| Compound | Space group | Case | Functional | Remark | Result | experimental value |
|---|---|---|---|---|---|---|
| antifluorite Li2S | Fm-3m | - | PBE | - | V/N 15.5 A^3/atom | volume 15.62 Å³/atom (diffraction) |
| Ta2NbW2C5 | C2/m | - | PET-OMAD-S (machine-learned potential) | - | V/N 10.7 A^3/atom | - |
| TiPtSi | F-43m, #216 | - | PBE0 | - | computed bandgap 2.38 eV | - |
| TiTa2Nb3N6 | Cm, #8 | - | WC | doubtful: it includes the strain energy of another functional's geometry | ΔEf -1.51 eV/atom | - |
| CsSrGa4H4 | P2/m | - | r2SCAN | doubtful: it includes the strain energy of another functional's geometry | ΔEf -0.32 eV/atom | - |
| LaI3 | P63/m, #176 | - | PBE | - | computed minimum direct energy gap 2.278 eV | - |
| TaNbCo6 | P4/mmm, #123 | biaxially strained by -1.2% in the (100) plane | PBE | - | average DOS within approximately ±0.2 eV of the Fermi level 1.006 states/eV per atom; energy difference ΔE with respect to the unstrained lattice 4.583 meV atom⁻¹; average in-plane normal stress (+ tensile, − compressive) -4.905 GPa | - |
| GeTi3O8 | C2 | - | PBEsol | - | ρ_calc 2.040 g/cm3; mean NN distance 1.775 angstrom; a 8.245 angstrom; unit-cell parameter b 8.246 angstrom; c-axis lattice parameter 8.244 angstrom; lattice angle β of the conventional cell 90.00 degrees | - |
| BiIn2GaO6 | R3, #146 | - | PBEsol | doubtful: it includes the strain energy of another functional's geometry | ΔEf -1.57 eV/atom | - |
| Cu3Au-type PdCu3 | - | - | PW91 | - | average DOS within approximately ±0.2 eV of the Fermi level 0.354 states/eV per atom; Hill-averaged shear modulus GH 49.38 GPa; Hill Young's modulus EH 134.3 GPa; elastic tensor component C11 193.2 GPa; elastic tensor component C12 143.3 GPa; elastic tensor component C44 77.77 GPa | - |
| NaCl-type CuO | - | - | PBEsol | - | average DOS within approximately ±0.4 eV of the Fermi level 0.755 states/eV per atom | - |
| MgCdCo4O6 | Cm | - | PBE | not the ground state | ΔEf -1.03 eV/atom | - |
| Ru2Ni | P-3m1 | - | PBE | - | V/N 13.0 A^3/atom | - |
| MnNi3Al2 | P4/mmm, #123 | - | LAK | - | average DOS within approximately ±0.4 eV of the Fermi level 0.489 states/eV per atom; spin polarization P close to the Fermi level -35.15 %; highest spin moment of any atom 3.803 μ_B | - |
| κ-Al2O3 | - | - | PBEsol | - | computed bandgap 4.95 eV | Al2O3 (α, R-3c): band gap 8.8 eV (300 K) |
| TiHfO4 | Cmmm, #65 | at the lattice parameters of SnHfO4 | PBEsol | without LO-TO splitting | ω_max(Γ) 707 1/cm | - |